Simulation summary

Crystal; Symmetry; System; Theory; Remark; Highest zone-center phonon frequency [cm-1]; observed
Hf-Ag compound Hf2Ag; I4/mmm, no. 139; (001) in-plane biaxial strain of +1.5%; CHGNet 0.3.0 (machine-learned potential); "doubtful: it relaxed to a cell whose proportions differ from the given one's by over 8%; without LO-TO splitting"; 125; -
ordered Ba0.5Sr0.5HfO3; P4/mmm, no. 123; fixed BaSrTi2O6 cell; PBEsol; without LO-TO splitting; 1011; -
t-zirconia; -; (001) in-plane biaxial strain of -1.5%; PBE; without LO-TO splitting; 653; unstrained ZrO2 (tetragonal, P42/nmc): highest zone-centre phonon 648 cm⁻¹ (powder, Raman spectroscopy)
Ca2 Ga1 O6 Sb1; P4/mmm, no. 123; -; MACE-MPA-0 (machine-learned potential); without LO-TO splitting; 795; -
lead zinc telluride (PbZnTe2); P-4m2, no. 115; -; PET-OMAD-S (machine-learned potential); without LO-TO splitting; 158; -
ordered Sr0.2Ca0.8S; R-3m, no. 166; -; PET-OMAD-S (machine-learned potential); without LO-TO splitting; 334; -
ZnCl2 (zinc chloride); R-3m, no. 166; -; r²SCAN+D3(BJ)-ATM; without LO-TO splitting; 262; -
3R-MoSe2; R3m; -3% biaxial strain in the (0001) plane; PBE+D3(BJ); without LO-TO splitting; 353; MoSe2 (2H, P63/mmc): highest zone-centre phonon 353 cm⁻¹ (few layers, film, 2 layers, 300 K, confocal Raman)
lanthanum aluminum sulfide (LaAlS3); I-4m2, no. 119; -; PET-OMat-S+D3(BJ) (machine-learned potential); without LO-TO splitting; 411; -
C (carbon); Fmmm, no. 69; -; GFN1-xTB (tight binding); without LO-TO splitting; 1502; C (Fmmm): highest zone-centre phonon 1584 cm⁻¹ (nanostructure, Raman)
zinc-blende GaAs; F-43m; -3% biaxial strain in the (001) plane; LDA; without LO-TO splitting; 282; unstrained GaAs (F-43m): highest zone-centre phonon 267.5 cm⁻¹ (zone-centre TO phonon)
VSe2; -; sheet, +1% biaxial strain in its plane; SevenNet-0 (machine-learned potential); without LO-TO splitting; 274; -
C1 Ca1 N1 Sb1; R3m, no. 160; at p = 1 GPa; MACE-MPA-0 (machine-learned potential); without LO-TO splitting; 1775; -
LaLuO3 (lanthanum lutetium oxide); P3m1, no. 156; -; PBEsol; without LO-TO splitting; 517; -
Pb3 S2 Se1; I4/mmm, no. 139; (001) in-plane biaxial strain of +1%; PET-OMat-S (machine-learned potential); without LO-TO splitting; 180; -
osbornite (titanium nitride); -; (001) in-plane biaxial strain of +1.5%, no out-of-plane cell relaxation; GFN1-xTB (tight binding); without LO-TO splitting; 283; -